Computed values

Within GFN1-xTB (tight binding), TiPt$_7$ (I4/mmm, No. 139) ((001) biaxial strain, ε = +0.5%) is found to have a volume of 16.9 Å^3/atom.

Mn$_2$Fe$_3$In$_4$ (P-3m1, No. 164) (pressure: 12 GPa) was studied in PBEsol, where its volume equals 14.2 Å^3/atom.

In the lab, AgAlS2 (P3m1) shows a volume of 18.14 Å³/atom (diffraction). Within LDA, AgAlS$_2$ (Ama2, No. 40) is found to have a volume of 20.3 Å^3/atom.

AlAsS$_2$ (P2/c, No. 13) (pressure: 1.5 GPa) was studied in r2SCAN, where its volume equals 19.1 Å^3/atom.

SrNbS$_3$ (Pm-3m, No. 221) was studied in MACE-MPA-0 (machine-learned potential), where its volume equals 23.4 Å^3/atom.

Within r2SCAN, Sc$_3$Zr$_2$Co$_2$ (C2/m, No. 12) is found to have a volume of 19.5 Å^3/atom.

Within r2SCAN, NpAl$_3$ (Pm-3m, No. 221) ([110] axis strained uniaxially by +3%) (remark: not the ground state) is found to have a volume of 19.6 Å^3/atom.

MoSe2 (P21/m) was studied in rev-vdW-DF2, where its volume equals 21.3 Å^3/atom.

Within GFN1-xTB (tight binding), Sn$_2$PbSi$_5$ (Cmm2, No. 35) is found to have a volume of 25.6 Å^3/atom.

Within PBEsol, Sc$_2$InB$_2$N$_5$ (P-1, No. 2) is found to have a volume of 10.6 Å^3/atom.

Measurements on P (Cmce) find a volume of 19.03 Å³/atom (293 K, diffraction). Within rVV10, P (R-3m, No. 166) is found to have a volume of 25.7 Å^3/atom.

Within HSE12s, NbV$_5$ (Cmmm, No. 65) (remark: doubtful: it relaxed to a cell whose proportions differ from the given one's by over 8%) is found to have a volume of 13.9 Å^3/atom.

In the lab, unstrained Mg2SiO4 (Pnma) shows a volume of 10.33 Å³/atom (298 K, diffraction). Within PET-OMAD-S (machine-learned potential), Mg2SiO4 (P-3m1) (-0.75% uniaxial strain along [1-100]) is found to have a volume of 10.5 Å^3/atom.

Within PBEsol, Hg$_2$Zn$_2$S$_3$Te (R3m, No. 160) ((11-20) biaxial strain, ε = -0.5%) is found to have a volume of 24.1 Å^3/atom.

HfZrTiSe$_6$ (P312, No. 149) was studied in r2SCAN+rVV10, where its volume equals 24.4 Å^3/atom.

CoAg$_4$Cu$_5$ (P3m1, No. 156) was studied in r2SCAN, where its volume equals 14.0 Å^3/atom.

Within PBEsol, HfCo$_6$Ge$_6$ (P6/mmm, No. 191) ((10-10) biaxial strain, ε = +0.8%) is found to have a volume of 12.8 Å^3/atom.

Within PBEsol, ScPd$_6$Te (P4/mmm, No. 123) is found to have a volume of 15.7 Å^3/atom.

Cd8SeS3Te4 (Pm) (at 4 GPa) was studied in Stillinger-Weber (force field), where its volume equals 27.4 Å^3/atom.

Within r2SCAN, Ba$_5$SrLa$_2$In$_8$ (I4/mmm, No. 139) is found to have a volume of 36.0 Å^3/atom.

Within MACE-MPA-0 (machine-learned potential), CaCu$_2$O$_3$ (Cmmm, No. 65) is found to have a volume of 12.2 Å^3/atom.

Mg3SnSe2Te2 (R3m) (+2.4% biaxial strain in the (11-20) plane) was studied in PBEsol, where its volume equals 25.3 Å^3/atom.

RhBiSe (P213) (at 6 GPa) was studied in SevenNet-l3i5 (machine-learned potential), where its volume equals 20.6 Å^3/atom.

Rh$_7$Zn (Fm-3m, No. 225) was studied in r2SCAN, where its volume equals 13.7 Å^3/atom.

As measured, unstrained MoB (I41/amd) has a volume of 10.23 Å³/atom (diffraction). orthorhombic MoB ((100) biaxial strain, ε = -0.5%) was studied in PBEsol, where its volume equals 10.1 Å^3/atom.

HfMnRhCo (F-43m, No. 216) was studied in OFR2, where its volume equals 14.4 Å^3/atom.

Within r2SCAN, MgHfZnCd (I4/mmm, No. 139) is found to have a volume of 19.0 Å^3/atom.

Pd3Cu2In2 (R-3m) (+0.5% biaxial strain in the (0001) plane) was studied in HSE06, where its volume equals 16.2 Å^3/atom.

WV$_2$C (Cmcm, No. 63) was studied in PET-OMat-S (machine-learned potential), where its volume equals 11.5 Å^3/atom.

CrAg$_2$ (Cmcm, No. 63) was studied in SevenNet-0 (machine-learned potential) (remark: not the ground state), where its volume equals 17.5 Å^3/atom.

MnFeHfSn$_2$ (I-4m2, No. 119) was studied in HSE06, where its volume equals 19.7 Å^3/atom.

LiZnSeH (R-3m, No. 166) was studied in HSE06, where its volume equals 16.3 Å^3/atom.